Calculated properties

Within r2SCAN+D3(BJ)+SOC, the cesium silver iodide CsAgI2 in P4/nmm is found to have a volume of 42.0 Å³/atom.
Within r2SCAN meta-GGA, K4IBrCl2F4 in Amm2 (-4.5% biaxial strain parallel to (001), zero out-of-plane strain) is found to have a static dielectric constant of 6.5.
the barium gold zinc arsenide Ba3Au2Zn2As4 in P-3m1 (-1.5% [1-100] uniaxial strain) was studied in HSE06 hybrid DFT, where its calculated bandgap energy equals 0.15 eV.
CaN2Cl2 in C2/m was studied in HSE06+D3, where its volume equals 26.4 Å³/atom.
Within HSE06 hybrid DFT, ilmenite-type ZnSnO3 (biaxially strained by +1.5% in the (0001) plane) is found to have a calculated bandgap energy of 3.16 eV. Experiment gives unstrained ZnSnO3 (R-3) an optical gap of 3.7 eV (at an unstated temperature, by optical absorption).
the Pd-Au-Ag-Cu compound PdAuAgCu in P4mm was studied in HSE06 hybrid DFT, where its E_form equals -0.14 eV atom⁻¹.
Ga4AlInN4SbP in Cm was studied in r2SCAN meta-GGA, where its density ρ equals 5.730 g/cm^3, its average nearest-neighbor distance ⟨d_NN⟩ equals 2.069 Å, its lattice parameter a equals 6.020 Å, its lattice parameter b equals 11.04 Å, its length of lattice vector c equals 6.031 Å and its ∠(a, c) of the conventional cell equals 114.4 degrees.
Lu3As2Bi in P-3m1 was studied in rev-vdW-DF2, where its average DOS within approximately ±0.2 eV of the Fermi level equals 0.229 states/eV per atom.
the Nb-Ag compound Nb5Ag in Cmmm (+3% [100] uniaxial strain, lateral dimensions fixed) was studied in r2SCAN+D3(BJ), where its calculated bandgap energy equals 0.00 eV.
Within LAK, the magnesium oxide MgO2 in Pa-3 (biaxially strained by -3% in the (001) plane) is found to have a volume of 9.1 Å³/atom.
the lanthanum tin phosphide La3SnP4 in Pm-3m was studied in SCAN (remark: doubtful), where its average DOS within approximately ±0.4 eV of the Fermi level equals 0.266 states/eV per atom.
Within HISS, InGaSbAs in P4/nmm (remark: doubtful) is found to have an average DOS within approximately ±0.2 eV of the Fermi level of 0.331 states/eV per atom.
the indium gallium antimonide In5Ga2Sb7 in I-4m2 was studied in PET-OMat-S (machine-learned potential), where its volume equals 34.6 Å³/atom.
NiTeSe in P3m1 was studied in HSE06 hybrid DFT, where its average DOS within approximately ±0.2 eV of the Fermi level equals 0.311 states/eV per atom and its mean Fermi velocity ⟨v_F⟩ equals 6.054 10⁵ m/s.
AgHg2GaS4 in I-42m was studied in DFT-LDA, where its wavenumber of the lowest-lying optical phonon at the Brillouin zone centre (negative if imaginary) equals 27.81 cm-1.
Within r2SCAN meta-GGA, the zirconium tantalum carbide ZrTa2C in Cmmm (biaxially strained by -1% in the (001) plane) (remark: without LO-TO splitting) is found to have a top zone-centre optical mode of 737 cm-1.
Within rVV10, Cd4Sb3AsBr4 in Cm is found to have a density ρ of 5.397 g/cm^3, an average nearest-neighbor distance ⟨d_NN⟩ of 2.741 Å, a lattice parameter a of 9.665 Å, a lattice parameter b of 8.499 Å, a length of lattice vector c of 9.730 Å and a ∠(a, c) of the conventional cell of 111.4 degrees.
the rhodium aluminum boride Rh6Al2B in Fm-3m was studied in HSE06 hybrid DFT (remark: doubtful: it includes the strain energy of another functional's geometry), where its E_form equals -0.70 eV atom⁻¹.
the Ba-Ag-Au-Zn compound BaAg2AuZn in I4mm was studied in DFT (PBEsol), where its volume equals 22.5 Å³/atom.
Within DFT (PBEsol), the sodium gold barium selenide NaAuBaSe2 in P2/c (constrained to the NaAuPbSe2 lattice) is found to have a static dielectric constant of 10.9.
Within PBEsol+U, BaCdOS in P63mc is found to have a compression modulus of 57 GPa.
SrCaC4N4S4 in C2 was studied in r2SCAN meta-GGA (remark: doubtful), where its orientationally averaged effective hole mass (harmonic average) equals 1.464 m_0.
the Ta-Nb-Ru-Pt compound TaNbRu4Pt2 in I4/mmm was studied in DFT (PBEsol), where its average DOS within approximately ±0.2 eV of the Fermi level equals 0.807 states/eV per atom, its isotropic shear modulus μ (Hill approximation) equals 175.7 GPa, its aggregate Young's modulus Y (VRH) equals 442.3 GPa, its c11 equals 555.8 GPa, its c12 equals 128.8 GPa and its c13 equals 233.4 GPa.
Within DFT (PBEsol), the Hf-In-Al compound Hf4InAl in P-6m2 is found to have a wavenumber of the lowest-lying optical phonon at the Brillouin zone centre (negative if imaginary) of 57.10 cm-1.
Within r2SCAN+rVV10, Ca3Mn2O5 in Immm is found to have an E_form of -2.72 eV atom⁻¹.
CsLiSeO4 in F-43m was studied in SevenNet-l3i5 (machine-learned potential), where its compression modulus equals 32 GPa.
the titanium tin oxide TiSn2O6 in P-31m was studied in DFT-LDA, where its wavenumber of the lowest-lying optical phonon at the Brillouin zone centre (negative if imaginary) equals 74.31 cm-1, its mean clamped-ion dielectric constant equals 5.749, its n_∞ (orientational average) equals 2.398 and its birefringence (n_e − n_o) equals -0.004.
Cs2Al2P2S in C2/m was studied in HSE06 hybrid DFT (remark: without LO-TO splitting), where its top zone-centre optical mode equals 438 cm-1.
Within WC, roquesite (CuInS2) is found to have a volume of 21.2 Å³/atom. When it is measured, the volume is 21.22 Å³/atom (diffraction).
Within MACE-MPA-0 (machine-learned potential), the Al-Rh-Ni-Zn compound AlRhNiZn in Imm2 is found to have a volume of 13.0 Å³/atom.
YOF in Pnma was studied in PET-OMAD-S (machine-learned potential) (remark: without LO-TO splitting), where its top zone-centre optical mode equals 577 cm-1.
the Ti-W-Cu compound TiWCu in P4/nmm (biaxially strained by +2.4% in the (110) plane) was studied in DFT (PBEsol), where its room-temperature resistivity equals 14.8 μΩ cm.